[PET-OMAD-S+D3(BJ) (machine-learned potential)] SnPtSSe3 (Cm, no. 8) (remark: doubtful: it relaxed to a cell whose proportions differ from the given one's by over 8%): average volume per atom = 21.0 Å³/atom
[OFR2] Al (Fm-3m): average volume per atom = 15.9 Å³/atom; vs experiment: volume = 16.41 Å³/atom (diffraction)
[MS-PBEl] CsTiI3 (P6_3/mmc, no. 194), +2% (10-10) biaxial strain: spin polarisation of the electronic states near the Fermi level = 99.99 %, largest local spin magnetic moment μ_spin = 1.570 Bohr magnetons
[r2SCAN] Zn2SnGeN4 (Pmn2_1, no. 31), +2.25% (010) biaxial strain: directionally averaged hole effective mass (harmonic mean) = 0.345 mₑ, strain energy = 12.21 meV atom⁻¹, avg. in-plane stress (+ = tension) = 7.047 GPa
[HSE06] Cs2Mg2KTlTe4 (Cm, no. 8), +1.5% [100]/[010] shear strain: calculated direct gap E_g,dir = 2.546 eV, directionally averaged hole effective mass (harmonic mean) = 0.742 mₑ, strain energy = 0.343 meV atom⁻¹, shear stress component = 0.173 GPa
[LDA] ZnGa2SnN4 (Pm, no. 6): directionally averaged hole effective mass (harmonic mean) = 0.324 mₑ
[MACE-MPA-0 (machine-learned potential)] CsGeO6Cl (P312, no. 149), -1.6% uniaxial strain parallel to [11-20]: average volume per atom = 16.2 Å³/atom
[r2SCAN] MgGeBi2 (P4/mmm, no. 123), constrained to the MgSnBi2 lattice: mean nearest-neighbour (NN) spacing = 3.344 angstrom, average distance from the Ge site to its 10 nearest neighbors = 3.356 angstrom
[WC] YCuSTe (P21/c): calculated direct gap E_g,dir = 0.513 eV
[LDA] C16H12N2O8PtS4 (P-1, no. 2), pressure: 6 GPa: CBM effective mass = 1.00 mₑ
[r2SCAN] Mo3Co2Ni (P-6m2, no. 187), constrained to the Mo3Ru2Ni lattice: net magnetization = 0.47 Bohr magnetons per atom
[r²SCAN+rVV10] ZrTiPd2Si4 (Pm, no. 6), -1.5% (001) biaxial strain: electronic DOS in a window of about ±0.2 eV centered on the Fermi energy = 0.396 states/eV per atom